We ran TASK on Sn2Ge3STe4 (Cm) and found that its computed widest gap near the Fermi level is 0.969 eV and its computed gap between filled and empty levels is 0.969 eV.

When Mn substituting for Na (site 2 of 2) in Na2YInI6 (R3) (1 in 6) is calculated with DD-RSH-CAM, the computed widest gap near the Fermi level is 2.090 eV, the computed gap between filled and empty levels is 1.717 eV, the net spin moment of the cell is 4 μB and the largest spin moment on one atom is 4.571 μB.

We ran DD-RSH-CAM on a neutral F vacancy (7-fold site) in Pb7F12Cl2 (P-6) (42-atom cell) and found that its computed widest gap near the Fermi level is 3.414 eV, its computed gap between filled and empty levels is 2.165 eV, its net spin moment of the cell is 1 μB and its largest spin moment on one atom is 0.127 μB.

When a neutral native hydrogen interstitial in rubidium palladium hydride (Rb2PdH6) (Fm-3m) (36-atom host supercell) is calculated with DD-PBE0 (remark: doubtful), the computed widest gap near the Fermi level is 3.252 eV.

When a bismuth atom occupying a tellurium lattice site (site 1 of 2) in Li2In2STe3 (C2) (1 out of 12) is calculated with N12 (remark: doubtful), the computed widest gap near the Fermi level is 0.815 eV.

We ran HSE06 on S substituting for O (site 2 of 3) in Li2FeAlO4 (Pmn21) (1 in 16) and found that its computed widest gap near the Fermi level is 3.363 eV, its computed gap between filled and empty levels is 3.363 eV, its net spin moment of the cell is 20 μB and its largest spin moment on one atom is 4.151 μB.

We ran r2SCAN on a bromine atom occupying a selenium lattice site (next to 1 Mg, 3 Pb and 2 Sn) in magnesium lead tin selenide (MgPb2SnSe4) (P-1) (1 out of 16) and found that its computed widest gap near the Fermi level is 0.537 eV and its computed gap between filled and empty levels is 0.000 eV.

We ran r2SCAN on a neutral scandium-site vacancy in strontium scandium oxide (SrSc2O4) (Cmcm) (42-atom host supercell) and found that its computed widest gap near the Fermi level is 2.498 eV and its computed gap between filled and empty levels is 0.000 eV.

We ran HSE06 on SnSi6Ge7 (Cm) and found that its computed widest gap near the Fermi level is 0.838 eV and its computed gap between filled and empty levels is 0.838 eV.

When an yttrium atom occupying a barium lattice site in barium lanthanum ruthenium oxide (Ba2LaRuO6) (R-3) (1 out of 6) is calculated with HSE06 (remark: not the ground state; doubtful), the computed widest gap near the Fermi level is 1.229 eV.

We ran HSE06 on Y2ScN3 (Cmc21) and found that its computed widest gap near the Fermi level is 1.908 eV and its computed gap between filled and empty levels is 1.908 eV.

We ran DD-PBE0 on a copper atom occupying a magnesium lattice site in åkermanite (Ca2MgSi2O7) (1 out of 4) and found that its computed widest gap near the Fermi level is 7.276 eV, its computed gap between filled and empty levels is 7.276 eV, its net spin moment of the cell is 1 μB and its largest spin moment on one atom is 0.830 μB. When undoped Ca2MgSi2O7 (P-421m) is measured, the optical gap is 7.0 eV (roughly, between 10 K and room temperature, from the excitation spectra of Eu²⁺).

We ran r²SCAN+D3(BJ)-ATM on YSc7N8 (P4/mmm) and found that its computed widest gap near the Fermi level is 0.260 eV and its computed gap between filled and empty levels is 0.260 eV.

When Sn3Ge5Se5Te3 (Pm) is calculated with rVV10, the computed widest gap near the Fermi level is 0.534 eV and the computed gap between filled and empty levels is 0.534 eV.

We ran HSE06+D3(BJ) on a neutral indium-site vacancy (site 5 of 7) in In7GaSe6S2 (P1) (32-atom host supercell) and found that its computed widest gap near the Fermi level is 1.167 eV and its computed gap between filled and empty levels is 0.000 eV.

We ran DD-PBE0 on lithium phosphide (LiP) (P2_1/c) and found that its computed widest gap near the Fermi level is 1.379 eV and its computed gap between filled and empty levels is 1.379 eV.

We ran sX-LDA on neutral tellurium on the zinc site (site 5 of 8) in Zn8S5Se2Te (P3m1) (48-atom host supercell) and found that its computed widest gap near the Fermi level is 0.238 eV, its computed gap between filled and empty levels is 0.238 eV, its net spin moment of the cell is 0.000 μB and its largest spin moment on one atom is 0.000 μB.

We ran MVS on a silicon atom occupying a bismuth lattice site in Bi2Ge3O9 (P6_3/m) (1 out of 4) and found that its computed widest gap near the Fermi level is 2.483 eV and its computed gap between filled and empty levels is 2.483 eV.

We ran DD-r²SCANH on scandium zinc chromium oxide (ScZnCrO4) (Imma) and found that its computed widest gap near the Fermi level is 5.040 eV, its computed gap between filled and empty levels is 5.040 eV and its largest spin moment on one atom is 2.589 μB.

When a sulfur atom occupying an oxygen lattice site (next to 1 Ge, 1 Hf and 1 Si) in HfGeSi2O8 (Cmm2) (1 out of 16) is calculated with r2SCAN, the computed widest gap near the Fermi level is 3.413 eV and the computed gap between filled and empty levels is 3.413 eV.

We ran r²SCAN+D3(BJ) on indium gallium arsenide (In4Ga3As7) (P1) and found that its computed widest gap near the Fermi level is 0.264 eV and its computed gap between filled and empty levels is 0.264 eV.

We ran HSE06 on Te substituting for Br in Cs2HfBrI5 (I4mm) (1 in 4) and found that its computed widest gap near the Fermi level is 1.577 eV, its computed gap between filled and empty levels is 0.929 eV, its net spin moment of the cell is 1 μB and its largest spin moment on one atom is 0.540 μB.

We ran r²SCANh on a neutral Mn interstitial in Cs2LiMnH6 (P-3) (30-atom cell) and found that its computed widest gap near the Fermi level is 1.716 eV, its computed gap between filled and empty levels is 1.716 eV, its net spin moment of the cell is 9 μB and its largest spin moment on one atom is 4.065 μB.

We ran HSE06 on Ga4Al4ON7 (Cm) (dopants on nearby sites) and found that its computed widest gap near the Fermi level is 2.852 eV and its computed gap between filled and empty levels is 0.000 eV.